crystal & symmetry & case & functional & volume [Å3/atom] & observed \\
\hline
monoclinic CuPtSe2 & #10 & - & r2SCAN+rVV10 & 18.9 & - \\
orthorhombic In3Mo4N8 & #51 & - & r2SCAN & 11.4 & - \\
Ag2Se & C2/m & no spin & HSE06 & 26.2 & Ag2Se (P212121): volume 19.86 Å³/atom (290 K, diffraction) \\
rhombohedral Au2P2S6 & #166 & - & r2SCAN & 65.5 & - \\
hexagonal AuNbSe4 & #194 & - & r2SCAN+rVV10 & 22.3 & - \\
tetragonal AgBCs2F6 & #125 & - & HSEsol & 18.8 & - \\
monoclinic calcium carbide & #3 & - & r2SCANh & 16.2 & CaC2 (P-1): volume 16.32 Å³/atom (diffraction) \\
LiHgTe2 & R-3m & - & r2SCAN+rVV10 & 25.5 & - \\
tetragonal Nb13O44Ru4 & #82 & - & r2SCAN & 13.5 & - \\
tetragonal BeLi4O4Zn & #121 & - & r2SCAN & 8.4 & - \\
orthorhombic Fe4Si2Zr & #58 & - & r2SCAN & 13.4 & - \\
tetragonal BaN3NbSn & #107 & - & r2SCAN & 19.8 & - \\
monoclinic N2OSr4 & #10 & - & r2SCAN & 23.6 & - \\
rhombohedral GeIrLi2O6 & #146 & - & r2SCAN & 9.3 & - \\
trigonal S5Te2 & #152 & - & r2SCAN+rVV10 & 26.9 & - \\
Heusler AlNi2V & - & - & r2SCAN & 11.9 & - \\
triclinic Se5W & #2 & - & r2SCAN+rVV10 & 24.4 & - \\
K2HgSnTe4 & I-42m & - & r2SCAN+rVV10 & 33.8 & - \\
tetragonal MoOS3Sr2 & #123 & - & r2SCAN & 21.0 & - \\
C14 Laves phase LuRu2 & - & - & r2SCAN & 17.0 & - \\
P2S5 & P31m & - & r2SCAN+rVV10 & 26.3 & - \\
tetragonal LaS4V & #125 & - & r2SCAN+rVV10 & 23.4 & - \\
triclinic CaCoCrSe6W & #1 & - & r2SCAN & 21.9 & - \\
monoclinic AgCuO2Pd & #3 & - & r2SCAN & 12.8 & - \\